First-principles data

crystal	symmetry	system	functional	remark	result	lab value
RhSi2O(PO4)3	P321	-	DFT (r2SCAN)	-	heat of formation -2.34 eV per atom	-
ordered Ta₂.₅Nb₂.₅Mo	C2/m, No. 12	(010) surface plane	DFT (r2SCAN)	-	WF 4.66 eV	-
W11Al4	P42/mnm	(100) surface	DFT (r2SCAN)	-	surface energy γ 2.84 J/m2	-
Ge2SeS	P21/m	-	r2SCAN+D4	-	calculated band-gap energy 1.24 eV	Ge2SeS (alloy, Pnma): band gap = 1.28 eV (optical absorption)
BiIn₂Te₄	I4/m, No. 87	-	hybrid DFT (HSE06)	-	calculated band-gap energy 0.95 eV	-
Li₃Tm₄Te₈	P3̄m1, No. 164	neutral vacant Te site (VTe)	r2SCAN+rVV10	4f moments left out	vacancy-induced change in total magnetic moment 0.00 μ_B	-
SrBi2	P21/m	-	r2SCAN+rVV10	-	D_calc 8.28 g cm⁻³; E_hull (compound itself excluded from the hull) -13 meV per atom; cohesive energy 3.05 eV per atom; D(EF) 0.24 per eV per atom	-
samarium aluminate	Pnma, No. 62	neutral vacant O site (VO)	DFT (r2SCAN)	4f moments left out	vacancy-induced change in total magnetic moment 0.00 μ_B	-